Pt (Fm-3m), (001) surface, 7.8 Å film
functional: EAM (force field)
surface energy: 1.65 J/m2
experimental value: Pt (Fm-3m): mean surface energy 2.49 J/m² (by extrapolating the liquid's surface tension to 0 K)

(110) W4Mo3 surface (I4/mmm, tetragonal), 11.1 Å thick film
functional: PET-OMAD-S (machine-learned potential)
surface energy: 3.29 J/m2

(110) B2 CoAl surface (Pm-3m, cubic), 6.0 Å thick film
functional: GGA-PBE
surface energy: 2.18 J/m2

(010) Pd7Se2 surface (P2_1/c, monoclinic), 8.0 Å thick film
functional: DFT-LDA
remark: doubtful: it includes the strain energy of another functional's geometry
surface energy: 1.36 J/m2

(010) monoclinic Ba2BiTaO6 surface, 12.2 Å thick film
functional: r2SCAN meta-GGA
surface energy: 0.66 J/m2

L12 NiAu3 (Pm-3m), (111) surface, 4.6 Å film
functional: EAM (force field)
surface energy: 1.03 J/m2

(11-20) ferroelectric LiTaO3 surface, 7.8 Å thick film
functional: r²SCAN+rVV10
surface energy: 1.74 J/m2

Ga2AlAsSb2 (P3m1), (11-20) surface, 4.2 Å film
functional: GGA-PBE
remark: doubtful: it includes the strain energy of another functional's geometry
surface energy: 0.41 J/m2